Computed values

Within GGA-PBE, the (11-20) facet of wurtzite InSb (9.4 Å film) is found to have an electron affinity of 3.84 eV. Experimentally, InSb (cubic, F-43m) has an electron affinity of 4.59 eV.
Within HSE06@PBE, the (11-20) facet of Ge5Si (P3m1) (4.0 Å film, hydrogen-capped) is found to have an electron affinity of 2.83 eV.
The (100) facet of ferroelectric orthorhombic HfO2 (13.2 Å film) was studied in PW91, where its electron affinity equals 2.95 eV. Experimentally, HfO2 (phase not stated) has an electron affinity of 2.7 eV.
The (010) surface of Ga3PAsSb (Cm) (8.1 Å film) was studied in PBE0@PBE, where its electron affinity equals 3.41 eV.
The (100) facet of Si3GeSn2 (Imm2) (8.2 Å film, hydrogen-capped) was studied in GGA-PBEsol, where its electron affinity equals 3.84 eV.
Within r²SCAN+D3(BJ)-ATM, the (010) surface of InScN2 (Cm) (8.9 Å film) is found to have an electron affinity of 3.03 eV.
Within GGA-PBEsol, the (010) facet of Sc2InN3 (Immm) (9.1 Å film) is found to have an electron affinity of 3.00 eV.
Within r²SCAN+D3(BJ), the (100) surface of CdHg4Se5 (I-4m2) (8.9 Å film) is found to have an electron affinity of 4.78 eV.
Within rev-vdW-DF2, a sheet of PbSnO2 (P4mm) (2 layers) (remark: doubtful) is found to have an electron affinity of 4.52 eV.
A sheet of 3R-MoSe2 (R3m) (3 layers) was studied in rev-vdW-DF2 (remark: doubtful), where its electron affinity equals 4.19 eV.
Within HSE06@PBE, the (10-10) surface of wurtzite CdS (P63mc) (3.6 Å film) is found to have an electron affinity of 3.53 eV. When CdS (P63mc) is measured, the electron affinity is 4.5 eV (approximate value).
The (11-20) facet of anti-CdCl2-type Cs2O (R-3m) (6.2 Å film) was studied in TPSS, where its electron affinity equals 1.23 eV. In experiments on Cs2O (R-3m), the electron affinity is 0.6 eV (n-type).
Within r2SCAN meta-GGA, a two-dimensional crystal of MoSTe (R3m) (1 layer) (remark: doubtful) is found to have an electron affinity of 3.28 eV.
The (110) surface of chalcopyrite LiInTe2 (I-42d) (6.9 Å film) was studied in GGA-PBEsol, where its electron affinity equals 3.83 eV.
Within HSE06@PBE, a two-dimensional crystal of InGaSeTe (P3m1) (1 layer) (remark: doubtful) is found to have an electron affinity of 4.20 eV.
The (100) facet of β-Ga2O3 (C2/m) (18.2 Å film) was studied in HSE06@PBE, where its electron affinity equals 4.74 eV. When the (100) surface of Ga2O3 (C2/m) is measured, the electron affinity is 4 eV (single crystal, (100) face, photoemission spectroscopy).
Within HSE06+D3(BJ), the (100) facet of ordered AlP0.6Sb0.4 (I-4m2) (8.1 Å film) is found to have an electron affinity of 4.08 eV.
The (001) facet of rock salt PbTe (Fm-3m) (12.9 Å film) was studied in HSE06 hybrid DFT (remark: doubtful: the k-points may have missed a band edge, or a crossing of bands), where its electron affinity equals 3.27 eV. In the lab, PbTe (Fm-3m) shows an electron affinity of 4.7 eV.
A (0001)-oriented film of Y2O3 (about 10 Å thick) was studied in GGA-PBEsol, where its electron affinity equals 1.14 eV.
The (100) facet of Ga2AlPAs2 (I-4m2) (4.0 Å film) was studied in GGA-PBEsol, where its electron affinity equals 3.81 eV.
Within RPBE, the (001) facet of low cristobalite (SiO2) (7.1 Å film) is found to have an electron affinity of 4.49 eV. Experimentally, SiO2 (amorphous) has an electron affinity of 0.9 eV (300 K, approximate).
A two-dimensional crystal of PbICl was studied in r2SCAN meta-GGA (remark: doubtful), where its electron affinity equals 3.82 eV.
The (010) surface of In3AlGaP5 (Cm) (4.0 Å film) was studied in GGA-PBEsol, where its electron affinity equals 3.72 eV.
The (100) facet of ordered Sn0.5Ge0.5O2 (Cmmm) (6.5 Å film) was studied in GGA-PBE, where its electron affinity equals 7.35 eV.
The (100) surface of CaMnO3 (Pnma) (8.0 Å film) was studied in GGA-PBE (remark: not the ground state), where its electron affinity equals 5.27 eV.
The (100) surface of Cd3S2Se (Imm2) (8.4 Å film) was studied in HSE06 hybrid DFT, where its electron affinity equals 3.97 eV.
Within r2SCAN meta-GGA, the (110) facet of SnO2 (I-42d) (10.3 Å film) is found to have an electron affinity of 6.05 eV. In the lab, SnO2 (P42/mnm) shows an electron affinity of 4.8 eV.
The (10-10) facet of KTlCl2 (P-3m1) (15.0 Å film) was studied in GGA-PBEsol, where its electron affinity equals 2.51 eV.
Within HSE06@PBE, the (100) surface of theta-Al2O3 (C2/m) (17.4 Å film) is found to have an electron affinity of 2.17 eV. Experiment gives Al2O3 (phase not stated) an electron affinity of 1.92 eV.
The (111) facet of cubic Mg2Ge (11.0 Å film) was studied in PW91, where its electron affinity equals 2.76 eV.
The (11-20) facet of CdZnSeTe (R3m) (8.8 Å film) was studied in GGA-PBEsol, where its electron affinity equals 4.11 eV.
The (11-20) facet of KYF4 (R-3m) (8.1 Å film) was studied in GGA-PBE, where its electron affinity equals 1.25 eV.